{"compound": "triclinic H8Si9C4O15F6", "space_group": "P1, triclinic", "method": "DFT (r2SCAN)", "shear elastic modulus [GPa]": 12, "E [GPa]": 27}
{"compound": "hexagonal Y8Ta8N16H", "space_group": "P-6m2, hexagonal", "system": "spin-unpolarized", "method": "DFT (r2SCAN)", "ρ_calc [g/cc]": 10.20, "E_coh [eV per atom]": 6.87, "DOS at EF [per eV per atom]": 0.094}
{"compound": "cubic NaWO3(100)", "space_group": "Pm-3m, cubic", "method": "DFT (PBEsol)", "surface formation energy [J/m²]": 1.22}
{"compound": "tetragonal MgBeSe2(101)", "space_group": "I-42d, tetragonal", "method": "r²SCAN+rVV10", "surface formation energy [J/m²]": 0.77}
{"compound": "triclinic MgZn2In4Al3SnSbN12", "space_group": "P1, triclinic", "method": "DFT (r2SCAN)", "formation energy per atom [eV per atom]": -0.50}
{"compound": "rhombohedral Ba6Cm2Mo3O18", "space_group": "R-3, rhombohedral", "method": "r²SCAN+U", "OER overpotential [V]": 0.69, "reaction free energy of the OH* → O* step [eV]": 1.92, "OH adsorption free energy [eV]": 0.85, "distance of the descriptor ΔG(*O) − ΔG(*OH) from 1.6 eV [eV]": 0.32}
{"compound": "hexagonal ordered Hg0.0625Zn0.9375", "space_group": "P-6m2, hexagonal", "method": "r²SCAN+rVV10", "formation energy per atom [eV per atom]": 0.03}
{"compound": "triclinic TiSn4Ge3O12", "space_group": "P-1, triclinic", "method": "DFT (r2SCAN)", "shear elastic modulus [GPa]": 26, "E [GPa]": 62}
{"compound": "orthorhombic Y7In3N2", "space_group": "Cmmm, orthorhombic", "method": "DFT (r2SCAN)", "ρ_calc [g/cc]": 5.93, "E_compound − E_competing phases [meV per atom]": 39, "E_coh [eV per atom]": 4.85, "DOS at EF [per eV per atom]": 0.39}
{"compound": "hexagonal MnCo6B3", "space_group": "P63mc, hexagonal", "method": "DFT (r2SCAN)", "volume per atom [Å3/atom]": 9.2}
{"compound": "hexagonal Sc3Al", "space_group": "P63/mmc, hexagonal", "method": "DFT (PBEsol)", "formation energy per atom [eV per atom]": -0.28}
{"compound": "trigonal Ni2In3", "space_group": "P-3m1, trigonal", "method": "DFT (r2SCAN)", "formation energy per atom [eV per atom]": -0.22, "lab value": "formation enthalpy = -103.6 kJ/mol (298.15 K, experimental value quoted from Schmid)"}
{"compound": "Ti3Ir2O10", "space_group": "Cmmm", "method": "DFT (r2SCAN)", "ρ_calc [g/cc]": 7.23, "E_compound − E_competing phases [meV per atom]": 42, "E_coh [eV per atom]": 6.11, "DOS at EF [per eV per atom]": 0.20}
{"compound": "Sm23Mg4Pt7", "space_group": "P63mc", "method": "DFT (r2SCAN)", "remark": "4f moments left out", "net magnetization [μB/atom]": 0.05}
{"compound": "orthorhombic Ba2NiGe2", "space_group": "Cmmm, orthorhombic", "method": "DFT (r2SCAN)", "ρ_calc [g/cc]": 5.96, "E_compound − E_competing phases [meV per atom]": 48, "E_coh [eV per atom]": 3.87, "DOS at EF [per eV per atom]": 0.54}
{"compound": "LiSr4BiTe3", "space_group": "Pnma", "method": "r²SCAN+rVV10", "volume per atom [Å3/atom]": 34.8}
{"compound": "triclinic Mo4Sb2O17", "space_group": "P-1, triclinic", "method": "DFT (r2SCAN)", "net magnetization [μB/atom]": 0.00}
{"compound": "cubic Ti2FeNi", "space_group": "Fm-3m, cubic", "method": "DFT (r2SCAN)", "volume per atom [Å3/atom]": 13.3}
{"compound": "Fe15Rh8B6", "space_group": "Fm-3m", "system": "(111) surface", "method": "DFT (r2SCAN)", "surface formation energy [J/m²]": 2.24}
{"compound": "tetragonal TaNi2Ir", "space_group": "I4/mmm, tetragonal", "method": "DFT (r2SCAN)", "volume per atom [Å3/atom]": 13.1}
{"compound": "monoclinic K6Bi2O(11-1)", "space_group": "C2/c, monoclinic", "method": "r²SCAN+rVV10", "surface formation energy [J/m²]": 0.34}
{"compound": "orthorhombic Y3Bi5O8I4Br4", "space_group": "Cmm2, orthorhombic", "method": "r²SCAN+rVV10", "bulk modulus K [GPa]": 39}
{"compound": "orthorhombic Zr2IrAu3(100)", "space_group": "Amm2, orthorhombic", "system": "sites: 2", "method": "the study of adsorption in the RPA (on RPBE's orbitals and structures)", "RPA energy of atop CO relative to its most stable non-atop site [eV]": 0.12}
{"compound": "rhombohedral Ba3Sb2Te6(01-12)", "space_group": "R-3c, rhombohedral", "method": "DFT (r2SCAN)", "surface formation energy [J/m²]": 0.24}